Computed values

- ordered Cd₀.₅Hg₀.₅S [R3m, rhombohedral], point defect Ga_Hg, 1 in every 7 substituted: DFT (PBE) a 4.214 Å, unit cell dimension c 20.49 Å, average distance from the dopant site to its 4 nearest neighbors 2.346 Å, change in cell volume per atom -0.688 %
- Cd₂AsPSe₆ [R3, rhombohedral]: rVV10 ΔHf -0.23 eV per atom
- Ti2TaNbRu4 [R-3m], neutral Nb-on-Ru antisite (next to 1 Nb, 3 Ta and 4 Ti), 32-atom cell, from the pure elements: r2SCAN meta-GGA energy of formation 0.00 eV
- (110) B2 RbBr surface, t_film = 14.4 Å: DFT (PBEsol) mean distance to the closest neighbouring atom 3.495 Å, distance between the top and bottom atomic planes of the slab 11.50 Å, minimum interatomic distance 3.466 Å
- orthorhombic MgGeN2 [Pna21]: HSE06@PBE calculated minimum direct band gap 4.074 eV; vs measured: MgGeN2 (Pna21): band gap = 4.28 eV (film, optical transmittance)
- PdTiMoS₆ [Cm, monoclinic]: DFT (PBE) density of states within about 0.2 eV of the Fermi energy 0.203 states/eV per atom
- (112̄0) HfZrNi₂Sn₂ surface [R3m, rhombohedral], t_film = 8.5 Å: DFT (PBE) (remark: doubtful: it includes the strain energy of another functional's geometry) γ_surf 2.04 J/m2
- GaB₂N₃ [Imm2, orthorhombic], point defect C_N (3-fold site), 1 in every 15 substituted: DFT (PBEsol) ΔE_sub 3.85 eV
- (001) SnF₂ surface [P4₁2₁2, tetragonal], t_film = 6.3 Å: DFT (PBE) γ_surf 0.31 J/m2
- LaCu₂Si₂ [I4/mmm, tetragonal], point defect Pt_Cu, 1 in every 10 substituted: r2SCAN meta-GGA ΔE_sub -1.32 eV
- HAlO₂, free-standing 2D crystal: DFT (PBEsol) a 2.881 Å, unit-cell edge length b 3.659 Å, thickness between the outermost atoms 5.256 Å, mean O NN distance 1.414 Å
- (100) MgHg₂Zn₃O₆ surface [C2, monoclinic], t_film = 10.1 Å: DFT (PBEsol) electron affinity χ 5.14 eV